First-principles data

1. Ga2Al5As4Sb3 [R3m]: PET-OMat-S (machine-learned potential) shear modulus (Hill average) 32.64 GPa, Young's modulus (Hill average) 81.83 GPa, elastic constant C11 101.8 GPa, elastic constant C12 33.03 GPa, elastic constant C13 28.52 GPa, elastic constant C33 115.0 GPa
2. Ag2PdSn4 [#166]: PET-OMat-S (machine-learned potential) formation energy -0.1 eV per atom
3. FO2RbSe [#11]: DFT-PBEsol (remark: doubtful) electron effective mass 1.07 electron masses
4. Mn3Pt5 [#10], under biaxial strain of +0.5% in the (001) plane: DFT-HSE06 density of states within about 0.4 eV of the Fermi level 0.361 states/eV per atom, largest spin moment on one atom 4.313 μB
5. P3SbSn2Zn2 [#5]: MACE-MPA-0 (machine-learned potential) formation energy -0.1 eV per atom
6. BaFeO6S [#149]: DFT (LDA) largest spin moment on one atom 1.634 μB
7. F2O6P2Zr [#164]: DD-RSH-CAM computed band gap 8.6 eV
8. wurtzite-stannite Cu2GeHgS4 [#31], pressure: 12 GPa: DFT-r2SCAN volume 18 Å³ per atom; vs expt.: Cu2GeHgS4 (I-42m) at ambient pressure: volume 19.84 Å³/atom (diffraction)